Crystal; Symmetry; Case; measured; Functional; Remark; Result
ordered Zr₀.₄Ti₀.₆N; C2/m, monoclinic; at 4.5 GPa; -; PBEsol; -; DOS within ~0.2 eV of E_F 0.391 states/eV per atom
MoP; P6₃/mmc, hexagonal; started as NiAs type; -; WC; -; "DOS within ~0.2 eV of E_F 0.420 states/eV per atom; average electron speed at the Fermi level 6.026 10⁵ m/s"
ordered Cd₀.₂Zn₀.₈S₀.₈Se₀.₂; R3m, rhombohedral; +1.5% biaxial strain in the (0001) plane; -; PBEsol; -; "cell length a 3.945 angstrom; c 47.48 angstrom; density 4.525 g/cc; average nearest-neighbor distance 2.359 angstrom; d_min(S–first shell) 2.315 angstrom; longest S bond length in the first coordination shell 2.519 angstrom"
InGaO₃; Cm, monoclinic; -; -; PBE+D4; -; electron band mass 0.27 m0
SrCaGaTaO₆; I4̄, tetragonal; +2.4% biaxial strain in the (001) plane; -; MACE-MPA-0 (machine-learned potential); -; volume 12.7 Å^3/atom
InGa3Al2N6; Cm; +2% biaxial strain in the (001) plane, other dimensions held; -; r2SCAN; -; electron band mass 0.20 m0
RhCo₃; R3̄m, rhombohedral; -; -; PBEsol; -; formation energy per atom 0.09 eV/atom
RbFeMo2O8; P-3m1; -3% uniaxial strain along [1-100]; -; LDA; -; magnetic moment per atom 0.08 μB/atom
Cd₂ZnS₂Se; Imm2, orthorhombic; -; -; rSCAN; doubtful: it includes the strain energy of another functional's geometry; formation energy per atom -0.84 eV/atom
ordered Ba₀.₅Ca₀.₅NbO₃; Amm2, orthorhombic; on the lattice of BaCaTi2O6; -; AM05; doubtful; DOS within ~0.2 eV of E_F 0.221 states/eV per atom
Cs₂NaYF₆; Fm3̄m, cubic; -; -; LDA; -; volume 16.9 Å^3/atom
ordered MnSe₀.₇₅Te₀.₂₅; -; two-dimensional structure, +1.5% uniaxial strain along a shortest lattice vector, other dimensions held; -; WC; -; theoretical VBM–CBM gap 0.00 eV
ordered Ba₀.₅Ca₀.₅TiO₃; P4/mmm, tetragonal; +0.5% uniaxial strain along [110]; -; B3LYP; -; theoretical VBM–CBM gap 3.57 eV
CdNiCl₄; I4̄, tetragonal; -; -; PBE; -; volume 29.4 Å^3/atom
AlZrN₂; P3̄m1, trigonal; -; -; PBE; -; "DOS within ~0.2 eV of E_F 0.242 states/eV per atom; average electron speed at the Fermi level 7.013 10⁵ m/s"
Cs₂PdC₂; P3̄m1, trigonal; -; volume = 29.02 Å³/atom (diffraction); MACE-MPA-0 (machine-learned potential); -; volume 29.9 Å^3/atom
SbO₂; P4₂/mnm, tetragonal; -; -; SCAN; doubtful: it includes the strain energy of another functional's geometry; relative energy E_rel (reference: C2/c structure) 270.2 meV per atom
In₆Sn; C2/m, monoclinic; +0.75% biaxial strain in the (001) plane; -; MACE-MPA-0 (machine-learned potential); doubtful: it relaxed to a cell whose proportions differ from the given one's by over 8%; "E_strain 0.217 meV per atom; mean in-plane stress (negative in compression) 0.178 GPa"
BaCaTiO₄; I4mm, tetragonal; -; -; r2SCAN; -; formation energy per atom -3.27 eV/atom
ScGa3Al2N6; Cm; +0.75% uniaxial strain along [100]; -; PBE; -; "longest Ga bond length in the first coordination shell 2.020 angstrom; mean transverse strain ε_trans -0.197 %"
ScN; P6₃/mmc, hexagonal; -; ScN (rock-salt, Fm-3m): smallest direct gap = 2.1 eV; PBE0; -; theoretical E_g^dir 1.747 eV
MgMnF4; P4/mmm; -; -; r2SCAN+rVV10; -; magnetic moment per atom 0.83 μB/atom
HfW₂MoN₄; P3̄m1, trigonal; +1.5% biaxial strain in the (10-10) plane; -; PBE; -; "DOS within ~0.2 eV of E_F 0.369 states/eV per atom; E_strain 9.806 meV per atom; mean in-plane stress (negative in compression) 9.888 GPa"
corundum-type In₂S₃; -; -; In2S3 (β, tetragonal, spinel type, I41/amd): smallest direct gap = 2.03 eV; PBE0; -; theoretical E_g^dir 2.072 eV
Ge₅Si₉; R3m, rhombohedral; -; -; PBE; -; formation energy per atom 0.02 eV/atom
rutile VO₂; P4₂/mnm, tetragonal; spins ferromagnetic; -; LDA; -; magnetic moment per atom 0.33 μB/atom
WMoGe2Si2; Cm; -2% biaxial strain in the (010) plane; -; PBE; -; "cell length a 8.541 angstrom; unit-cell parameter b 3.320 angstrom; c 12.49 angstrom; density 9.447 g/cc; average nearest-neighbor distance 2.602 angstrom; d_min(Mo–first shell) 2.584 angstrom"
ordered Hf₀.₄Zr₀.₆C; R3̄m, rhombohedral; -; -; PET-OMat-S (machine-learned potential); without LO-TO splitting; ω_max(Γ) 664 1/cm
AuScZn₂; Fm3̄m, cubic; -; -; LDA; -; "DOS within ~0.2 eV of E_F 0.298 states/eV per atom; average electron speed at the Fermi level 6.533 10⁵ m/s"
PtCo₃Si₄; Pm, monoclinic; -; -; PBE; -; formation energy per atom -0.58 eV/atom
ordered ZnSe₀.₂Te₀.₈; R3m, rhombohedral; -; -; PBE; -; formation energy per atom -0.51 eV/atom
AlN; F4̄3m, cubic; +2% biaxial strain in the (111) plane, other dimensions held; unstrained AlN (zincblende, F-43m): band gap = 5.4 eV (indirect); PBEsol; -; theoretical VBM–CBM gap 3.05 eV